First-principles data

SOGGA11-X run on MgCaS₂ [R3̄m] finished: calculated minimum direct energy gap = 6.631 eV
SCAN0 run on HgTl2PbBr4 [C2/m] finished: calculated minimum direct energy gap = 3.796 eV
DFT-HSE06 run on SrCaO₂ [R3̄m] finished: calculated minimum direct energy gap = 5.192 eV
DFT-r2SCAN run on BiSbV₂O₈ [P2], +1.5% biaxial strain in the (100) plane finished: calculated minimum direct energy gap = 2.733 eV
DFT-HSE06 run on Bi2O2Se [I4/mmm], +1% biaxial strain in the (100) plane finished: calculated minimum direct energy gap = 2.041 eV, elastic strain energy = 1.708 meV/atom, average in-plane stress (tensile positive) = 1.472 GPa
vdW-DF-C09 run on CaMg₅Se₆ [C2/m] finished: calculated minimum direct energy gap = 2.504 eV
SCAN0 run on YScAlN₃ [P3m1], +1.6% uniaxial strain along [1-100] finished: calculated minimum direct energy gap = 3.637 eV
HISS run on BeHg₃S₄ [I4̄2m], -1% biaxial strain in the (001) plane finished: calculated minimum direct energy gap = 1.863 eV, elastic strain energy = 1.098 meV/atom, average in-plane stress (tensile positive) = -0.806 GPa
DFT-r2SCAN run on LaAgSe₂ [P2/m] finished: calculated minimum direct energy gap = 2.288 eV
B3PW91 run on Ga₆P₂As₃Sb [P4̄m2], +2% biaxial strain in the (001) plane finished: calculated minimum direct energy gap = 1.450 eV
TASK run on InAl₅As₃Sb₃ [P3m1], -0.5% biaxial strain in the (11-20) plane finished: calculated minimum direct energy gap = 1.566 eV
DFT-HSE06 run on Ba₂Bi₂O₂S₃ [C2/m], -1.5% biaxial strain in the (100) plane finished: calculated minimum direct energy gap = 2.411 eV
DFT-HSE06 run on NaAgCdGeSe₄ [I4̄], +1% uniaxial strain along [100], other dimensions held finished: calculated minimum direct energy gap = 1.810 eV, elastic strain energy = 0.481 meV/atom, uniaxial stress (tension positive) = 0.553 GPa
GW (G0W0@r2SCAN) run on SnPb₃F₄Br₄ [Cm], +0.8% uniaxial strain along [010] finished: calculated minimum direct energy gap = 3.738 eV
DSH run on Mg₃ZnS₄ [I4̄2m] finished: calculated minimum direct energy gap = 5.098 eV
DFT-HSE06 run on InGa₃P₃Sb [P3m1] finished: calculated minimum direct energy gap = 0.307 eV, harmonic mean of the directional hole effective masses = 0.190 m₀
DD-RSH-CAM run on AlSe [Pnnm] finished: calculated minimum direct energy gap = 2.672 eV
DFT-HSE06 run on BaCu2TiS3Se [P1] finished: calculated minimum direct energy gap = 1.925 eV
DFT-HSE06 run on PbHg₂ZnTe₄ [P4̄m2] finished: calculated minimum direct energy gap = 1.163 eV
DFT-HSE06 run on In₂AlGaS₄ [Cm] finished: calculated minimum direct energy gap = 2.030 eV
DD-RSH-CAM run on YInSc₂Al₂N₆ [Cm], +1.5% shear strain between [001] and [010] finished: calculated minimum direct energy gap = 2.908 eV
HSE06+D3 run on VSbO₅ [P4/nmm] finished: calculated minimum direct energy gap = 3.805 eV
r2SCAN+D3(BJ) run on Sn₂ZrS₄Se₂ [P3m1] finished: calculated minimum direct energy gap = 1.560 eV
RS-DDH run on GaAl₃N₄ [R3m], +2% biaxial strain in the (0001) plane, other dimensions held finished: calculated minimum direct energy gap = 4.671 eV; vs measured: GaAl3N4 (alloy, P63mc): band gap 5.2 eV (film, doped, 295 K, photoluminescence)